DFT results

Within PBEsol, Reuss's bound at 300 K, Au1 Ba2 Bi1 (Fm3̄m) is found to have a Reuss bulk modulus at 300 K by PBEsol of 32.1 GPa. LiAlO2 (I-42d) was studied in PBEsol, Reuss's bound at 300 K, where its Reuss bulk modulus at 300 K by PBEsol equals 90 GPa. Hf1 N3 Th1 (Pbam) was studied in PBEsol, Reuss's bound at 300 K, where its Reuss bulk modulus at 300 K by PBEsol equals 163.2 GPa. calcite-type ScBO₃ was studied in PBEsol, Reuss's bound at 300 K, where its Reuss bulk modulus at 300 K by PBEsol equals 160 GPa. Experiment gives it a bulk modulus of 166 GPa (synchrotron powder XRD in a diamond anvil cell at room temperature). Within PBEsol, Reuss's bound at 300 K, Ag1 Ga1 S4 Si1 (I4̄) is found to have a Reuss bulk modulus at 300 K by PBEsol of 41 GPa. Al1 N3 Si1 Sr1 (P2₁) was studied in PBEsol, Reuss's bound at 300 K, where its Reuss bulk modulus at 300 K by PBEsol equals 161 GPa. Within PBEsol, Reuss's bound at 300 K, Mg1 Mo2 O7 (R3̄) is found to have a Reuss bulk modulus at 300 K by PBEsol of 12 GPa. Within PBEsol, Reuss's bound at 300 K, La1 O4 Ta1 (Cmc2₁) is found to have a Reuss bulk modulus at 300 K by PBEsol of 114 GPa.